Computed values

Cu2GaZr (#225) by WC => lowest optical phonon at the zone centre (negative if imaginary) 154.1 cm⁻¹
B2GeSnZr4 (#187) by r2SCAN => density 6.449 g/cm³, mean distance to the nearest neighbour 2.547 Å, lattice constant a 3.467 Å, lattice constant c 14.29 Å, mean distance from the Zr site to its 3 nearest neighbours 2.393 Å
CdBeZn2O4 (I-42m) by HSE06 => calculated band gap 2.71 eV
Ag4ScZr3 (#107) by HSE06 => lowest optical phonon at the zone centre (negative if imaginary) 68.29 cm⁻¹
Ag3In3Ti2Zn3Zr (#35) by PBEsol => longitudinal speed of sound in a polycrystal 4.430 km/s, transverse speed of sound in a polycrystal 2.266 km/s, elastic Debye temperature 291.8 K
MoNi5 (P-62m) by HSE06 => elastic constant C33 427.4 GPa, elastic constant C44 52.18 GPa, Poisson's ratio (Hill average) 0.361, longitudinal speed of sound in a polycrystal 5.919 km/s, transverse speed of sound in a polycrystal 2.761 km/s, elastic Debye temperature 415.0 K
Ca2Cd3Se6Sr (#5) by PBEsol => static permittivity 32.9
CdO6TeTi (#149) by PBEsol (remark: without LO-TO splitting) => top optical phonon 661 cm⁻¹
Ga2Al5P4Sb3 (R3m) by LDA (remark: doubtful: it includes the strain energy of another functional's geometry) => energy of formation -0.33 eV per atom
Ca3PbPd6Sn2 (#12) by HSE06 => density of states within about 0.4 eV of the Fermi level 0.396 states/eV per atom, highest zone-centre vibration of the computed cell 219.4 cm⁻¹
BCaPd3 (#99) by PBEsol => lowest optical phonon at the zone centre (negative if imaginary) 114.4 cm⁻¹
platinum dioxide (#164), at the lattice parameters of NiO2 by vdW-DF3-opt1 (remark: doubtful: it relaxed to a cell whose proportions differ from the given one's by over 8%) => lowest optical phonon at the zone centre (negative if imaginary) 581.3 cm⁻¹
orthorhombic lanthanum lutetium oxide, +1% axial strain in the [100] direction by HSEsol => calculated band gap 6.22 eV [measured: unstrained LaLuO3 (perovskite, Pnma): optical gap = 5.6 eV]
Hf2N4TiZr (#25) by mBEEF (remark: doubtful: it includes the strain energy of another functional's geometry) => energy of formation -1.81 eV per atom
CsH2As (C2) by PET-MAD-S 1.6+D3(BJ) (machine-learned potential) => energy of formation -0.33 eV per atom
Cu2Ga2S5 (P-3m1) by r²SCAN+rVV10 => density 4.308 g/cm³, mean distance to the nearest neighbour 2.299 Å, lattice constant a 3.580 Å, lattice constant c 14.83 Å, mean distance from the Cu site to its 6 nearest neighbours 2.435 Å
Cu2S3SeSiSr (#1), +1.6% equibiaxial strain in (001), other strain components zero by PBEsol => calculated smallest direct gap 1.518 eV
chalcopyrite BCuTe2 by PET-OMAD-S (machine-learned potential) => bulk modulus 78 GPa
Mg2Pb3S5 (#166) by HSE06 => calculated smallest direct gap 1.385 eV, hole mass (harmonic mean over directions) 0.244 m_e
fluorite thoria, -2.25% axial strain in the [111] direction by RS-DDH => calculated band gap 6.50 eV [measured: unstrained ThO2 (fluorite (cubic), Fm-3m): band gap = 5.4 eV (single crystal, spectroscopic ellipsometry)]
Zr2TiHfN4 (I4/mmm) by PBEsol => density of states within about 0.2 eV of the Fermi level 0.357 states/eV per atom, shear modulus (Hill average) 167.6 GPa, Young's modulus (Hill average) 417.7 GPa, elastic constant C11 597.5 GPa, elastic constant C12 115.3 GPa, elastic constant C13 114.4 GPa
ZnHfS2O (Cc) by PBEsol => mean electronic relative permittivity 8.219, long-wavelength refractive index (mean over directions) 2.867
Ag2CaGe2 (#139), +1% axial strain in the [110] direction by r2SCAN => mean transverse strain -0.327 %
Br4Cl3IPb4 (#8) by HSE06 => calculated band gap 3.51 eV